Computed values

| crystal | symmetry | case | theory | result | measured |
|---|---|---|---|---|---|
| Ba2H3Br | P-3m1 | - | r²SCAN | unit-cell edge length a 4.457 Å; cell parameter along the c axis 7.623 Å; mass per unit volume 4.528 g/cm3; mean distance to the closest neighbouring atom 2.777 Å; d_min(Ba–first shell) 2.596 Å; largest Ba–ligand distance in the first coordination shell 2.978 Å | a = 4.449 Å (single crystal, single-crystal X-ray diffraction) |
| F8SiSr2 | C2/m | +2% [001] uniaxial strain | HSE06 | unit-cell edge length a 9.658 Å; b 7.396 Å; cell parameter along the c axis 4.752 Å; mass per unit volume 3.698 g/cm3; mean distance to the closest neighbouring atom 1.936 Å; d_min(Si–first shell) 1.656 Å | - |
| B5N4P | I-4 | +2.4% [001] uniaxial strain | r²SCAN | unit-cell edge length a 6.024 Å; cell parameter along the c axis 3.915 Å; mass per unit volume 3.297 g/cm3; mean distance to the closest neighbouring atom 1.623 Å; d_min(B–first shell) 1.594 Å; largest B–ligand distance in the first coordination shell 1.848 Å | - |
| Al2CuISe3 | Cm | P = 2 GPa | r²SCAN | unit-cell edge length a 12.98 Å; b 3.857 Å; cell parameter along the c axis 6.898 Å; mass per unit volume 4.692 g/cm3; mean distance to the closest neighbouring atom 2.401 Å; d_min(Al–first shell) 2.372 Å | - |